Computed values

Compound & Symmetry & Case & Method & Average volume per atom [A^3/atom] & experiment \\
\hline
AlAsGaSb & P3m1 & -1% equibiaxial strain in (0001) & PBEsol & 25 & - \\
AlO3Sb & R-3c & - & PBE & 11 & - \\
S3Sb4Te3 & C2/m & -1.2% [001] uniaxial strain & LDA & 28 & - \\
PtNi3Al4 & Pm & - & PBE & 13 & - \\
niobium(IV) carbide & P-6m2 & - & LDA & 11 & NbC (Fm-3m): volume 11.16 Å³/atom (diffraction) \\
zirconium orthosilicate & F-43m & - & r2SCAN & 23 & ZrSiO4 (I41/amd): volume 10.90 Å³/atom (diffraction) \\
hafnium titanate & P2_12_12 & - & PBEsol & 11 & - \\
hexagonal GST147 & - & - & rev-vdW-DF2 & 32 & - \\
Cu3GaMn2 & P6_3/mmc & - & PBE & 13 & - \\
MoNb2Se8W & Pmm2 & -2.25% [001] uniaxial strain & GFN1-xTB (tight binding) & 18 & - \\
BiO2SbTe2 & Cmmm & - & r2SCAN & 24 & - \\
AuEu2In3 & Cmcm & - & PBE+U & 28 & - \\
MgZn2S2Se & P3m1 & at 2 GPa & CHGNet 0.3.0 (machine-learned potential) & 22 & - \\
CsCl-type LaMg & - & - & MACE-MPA-0 (machine-learned potential) & 31 & volume 31.17 Å³/atom (diffraction) \\
WO3 & P4/nmm & - & LDA & 14 & volume 13.83 Å³/atom (diffraction) \\
ZrSnO4 & P-3m1 & -1.5% biaxial strain in the (0001) plane & LDA & 13 & - \\